compound	symmetry	system	theory	remark	calculated band gap [eV]	lab value
orthorhombic Ba4P2O	Cmce	(110) surface plane, 6.5 Å film	DFT-r2SCAN	-	1.1	-
monoclinic Y2BaSeS2	C2/m	-	DFT-PBEsol	-	0.0	-
inverse Heusler AlCoFe2	-	-	DFT-HSE06	-	0.0	-
orthorhombic PtTiSi2	Pmn21	(100) surface plane, 6.0 Å film	DFT-HSE06	-	0.0	-
HfTaTi2Se8	Cm	sheet, 2 layers	HSE06+D3(BJ)	-	0.0	-
trigonal ZnCd2SSe2	P3m1	(11-20) surface plane, 8.3 Å film	DFT-HSE06	-	2.5	-
AuZn2Ga	P4/mmm	(110) surface, 9.8 Å film	DFT-HSE06	-	0.0	-
Rb4KNaAs2	P-6m2	-	DFT-HSE06	-	0.4	-
cubic Al2Sc6O	Fm-3m	(111) surface plane, 20.2 Å film	DFT-PBEsol	-	0.0	-
orthorhombic TiTl2O3	Pnma	(100) surface plane, 12.6 Å film	N12-SX	doubtful: the cells may differ in a second way, such as a distortion that only some of them made, so their differences needn't come from the stated change	3.4	-
cubic IrTi3	Fm-3m	(110) surface plane, 4.4 Å film	DFT-HSE06	-	0.0	bulk IrTi3 (Pm-3n): band gap = 0 eV (a metal, no gap)
orthorhombic Ge3Si2C3	Fmm2	-	AK13	-	0.8	-
Mg2Pd2In3	C2/m	(100) surface, 4.6 Å film	r²SCAN+SOC	-	0.0	-
SrAg3Ga2	C2/m	(110) surface, 4.1 Å film	DFT-PBEsol	-	0.0	-
Ni2CuSb	Fm-3m	-	HSE12s+SOC	-	0.0	-
hexagonal IrMn2N	P-6m2	(11-20) surface plane, 11.9 Å film	HSEsol	-	0.0	-